First-principles data

1. BaPt$_{2}$Zn$_{4}$ intermetallic [I4/mmm, no. 139]: DFT (PBEsol) (remark: without LO-TO splitting) highest phonon wavenumber at q = 0 (without LO–TO splitting) 214 1/cm
2. nickel orthosilicate spinel, +1.6% (110) biaxial strain, out-of-plane dimension fixed: rigid-ion Morse (force field) (remark: without LO-TO splitting) highest phonon wavenumber at q = 0 (without LO–TO splitting) 859 1/cm; vs experiment: unstrained Ni2SiO4 (Fd-3m): highest zone-centre phonon = 848 cm⁻¹ (Raman)
3. Al$_{2}$In$_{2}$AsSb$_{3}$ [P$\bar{4}$m2, no. 115]: DFT-LDA (remark: without LO-TO splitting) highest phonon wavenumber at q = 0 (without LO–TO splitting) 328 1/cm
4. FrK3Br4 [Cmmm]: PET-MAD-S 1.6 (machine-learned potential) (remark: without LO-TO splitting) highest phonon wavenumber at q = 0 (without LO–TO splitting) 130 1/cm
5. ZrHf$_{2}$C$_{2}$ (zirconium hafnium carbide) [Immm, no. 71]: PET-MAD-S 1.6 (machine-learned potential) (remark: without LO-TO splitting) highest phonon wavenumber at q = 0 (without LO–TO splitting) 583 1/cm
6. AlHf$_{4}$PC$_{2}$ [P$\bar{6}$m2, no. 187], cell parameters taken from Hf$_{4}$InPC$_{2}$: HSE06 hybrid DFT (remark: without LO-TO splitting) highest phonon wavenumber at q = 0 (without LO–TO splitting) 547 1/cm
7. ZnCaSi$_{2}$N$_{4}$ [I$\bar{4}$, no. 82]: r2SCAN meta-GGA (remark: without LO-TO splitting) highest phonon wavenumber at q = 0 (without LO–TO splitting) 912 1/cm
8. CdRb$_{2}$Cl$_{2}$Br$_{2}$ [I4/mmm, no. 139]: WC (remark: without LO-TO splitting) highest phonon wavenumber at q = 0 (without LO–TO splitting) 241 1/cm
9. KLiCdS$_{2}$ (potassium lithium cadmium sulfide) [I$\bar{4}$m2, no. 119]: DFT (PBEsol) (remark: without LO-TO splitting) highest phonon wavenumber at q = 0 (without LO–TO splitting) 348 1/cm
10. TiNiPt5 [P4/mmm]: r2SCAN meta-GGA (remark: without LO-TO splitting) highest phonon wavenumber at q = 0 (without LO–TO splitting) 267 1/cm
11. TiPd2 [I4/mmm]: DFT (PBEsol) (remark: without LO-TO splitting) highest phonon wavenumber at q = 0 (without LO–TO splitting) 214 1/cm
12. Zr$_{3}$CN [R32, no. 155]: DFT (PBEsol) (remark: without LO-TO splitting) highest phonon wavenumber at q = 0 (without LO–TO splitting) 574 1/cm
13. Hg$_{2}$Be$_{2}$STe$_{3}$ [Pmm2, no. 25], -3% (001) biaxial strain, out-of-plane dimension fixed: HSE06 hybrid DFT (remark: without LO-TO splitting) highest phonon wavenumber at q = 0 (without LO–TO splitting) 530 1/cm
14. NiCoO$_{2}$ (nickel cobalt oxide) [R$\bar{3}$m, no. 166]: rigid-ion Morse (force field) (remark: without LO-TO splitting) highest phonon wavenumber at q = 0 (without LO–TO splitting) 815 1/cm
15. CuAsS [P$\bar{3}$m1, no. 164]: HSE06 hybrid DFT (remark: without LO-TO splitting) highest phonon wavenumber at q = 0 (without LO–TO splitting) 451 1/cm
16. hexabromodisilane [R$\bar{3}$, no. 148], 4 GPa: r2SCAN+D3(BJ) (remark: without LO-TO splitting) highest phonon wavenumber at q = 0 (without LO–TO splitting) 589 1/cm
17. TiHfTaGe6 [P2], at 1.5 GPa: DFT (PBEsol) (remark: without LO-TO splitting) highest phonon wavenumber at q = 0 (without LO–TO splitting) 283 1/cm
18. Na2AgBi [Cmcm]: DFT (PBEsol) (remark: without LO-TO splitting) highest phonon wavenumber at q = 0 (without LO–TO splitting) 185 1/cm
19. NbIr intermetallic [P4/mmm, no. 123], biaxially strained by -1.6% in the (110) plane: N12 (remark: without LO-TO splitting) highest phonon wavenumber at q = 0 (without LO–TO splitting) 209 1/cm
20. LuCuS$_{2}$ (lutetium copper sulfide) [P3m1, no. 156]: SevenNet-0+D3(BJ) (machine-learned potential) (remark: without LO-TO splitting) highest phonon wavenumber at q = 0 (without LO–TO splitting) 344 1/cm
21. AuBeAs [P63mc]: DFT (PBEsol) (remark: without LO-TO splitting) highest phonon wavenumber at q = 0 (without LO–TO splitting) 500 1/cm
22. ZrNiAs (zirconium nickel arsenide) [P6$_{3}$/mmc, no. 194]: r2SCAN meta-GGA (remark: without LO-TO splitting) highest phonon wavenumber at q = 0 (without LO–TO splitting) 334 1/cm
23. GaAl$_{2}$N$_{3}$ (gallium aluminum nitride) [P6$_{3}$mc, no. 186], biaxially strained by +1% in the (0001) plane: r2SCAN meta-GGA (remark: without LO-TO splitting) highest phonon wavenumber at q = 0 (without LO–TO splitting) 858 1/cm
24. RhMn [Pm-3m], on the lattice of RhGa: DFT (PBEsol) (remark: without LO-TO splitting) highest phonon wavenumber at q = 0 (without LO–TO splitting) 228 1/cm
25. Al$_{2}$Ga$_{2}$BP$_{5}$ [R3m, no. 160]: DFT (PBEsol) (remark: without LO-TO splitting) highest phonon wavenumber at q = 0 (without LO–TO splitting) 717 1/cm
26. Ti$_{3}$S$_{3}$Se$_{2}$Te [R3, no. 146], +3.6% uniaxial deformation along [0001]: DFT-LDA (remark: without LO-TO splitting) highest phonon wavenumber at q = 0 (without LO–TO splitting) 379 1/cm
27. TaNi$_{6}$In intermetallic [P4/mmm, no. 123]: r2SCAN meta-GGA (remark: without LO-TO splitting) highest phonon wavenumber at q = 0 (without LO–TO splitting) 262 1/cm
28. LiLa2CuO2S2 [P-4m2]: r2SCAN+D4 (remark: without LO-TO splitting) highest phonon wavenumber at q = 0 (without LO–TO splitting) 490 1/cm
29. Mg$_{3}$Zn$_{2}$O$_{5}$ (magnesium zinc oxide) [R$\bar{3}$m, no. 166], 6 GPa: DFT (PBEsol) (remark: without LO-TO splitting) highest phonon wavenumber at q = 0 (without LO–TO splitting) 671 1/cm
30. CGe$_{2}$Si$_{5}$ [P3m1, no. 156]: MACE-MPA-0 (machine-learned potential) (remark: without LO-TO splitting) highest phonon wavenumber at q = 0 (without LO–TO splitting) 473 1/cm
31. CaP$_{2}$ (calcium phosphide) [P2$_{1}$/m, no. 11]: DFT (PBEsol) (remark: without LO-TO splitting) highest phonon wavenumber at q = 0 (without LO–TO splitting) 418 1/cm
32. 1T-tantalum disulfide, +2.4% uniaxial deformation along [11$\bar{2}$0]: optB88-vdW (remark: without LO-TO splitting) highest phonon wavenumber at q = 0 (without LO–TO splitting) 363 1/cm; vs experiment: unstrained TaS2 (2H, P63/mmc): highest zone-centre phonon = 400 cm⁻¹ (Raman spectroscopy)